First-principles data

r2SCAN+rVV10 predicts that Cs1 Ta3 Te3 in Immm has a maximum-to-median ratio of the three principal plasma frequencies of 1.1. r²SCAN predicts that In1 Li2 Tl2 in I4/mmm has an enthalpy of formation of -0.20 eV atom⁻¹. r²SCAN predicts that Ba1 Cs2 O4 Si1 in P2_1/m has a calculated density of 5.07 g cm⁻³ and a cohesive energy of 5.06 eV atom⁻¹. DD-r2SCANH with spin-orbit coupling predicts that Ga1 O3 Rh1 in P6_3/mmc has an energy by which the lowest direct gap exceeds the band gap with the DD-r2SCANH functional of 0.14 eV. r²SCAN predicts that Ba1 Pd1 in Fm-3m has a calculated band-gap energy of 0.00 eV. r2SCAN+rVV10 gives Tl2InI3 in Cmmm an enthalpy of formation of -0.62 eV atom⁻¹. optB86b-vdW predicts that Se2 Te1 in C2 has a volume of 27.4 Å^3/atom. optB86b-vdW predicts that Bi2AsS2 in C2/m has an enthalpy of formation of -0.27 eV atom⁻¹. r2SCAN+rVV10, from the optical spectrum gives Br2 Co1 Se1 Te1 in Pm (wavelength: 1064, thickness: 10) an ωp,intra of 2.81 eV. r2SCAN+rVV10 predicts that RbMo2SbO8 in Cc has a volume of 14.1 Å^3/atom. r²SCAN predicts that ordered Hf0.5Zr0.5OSe in P2_1 has a volume of 16.5 Å^3/atom. LDA gives TaVO5 in Cmcm a volume of 16.4 Å^3/atom. Experiment gives TaVO5 (Pnma) a volume of 16.19 Å³/atom (diffraction).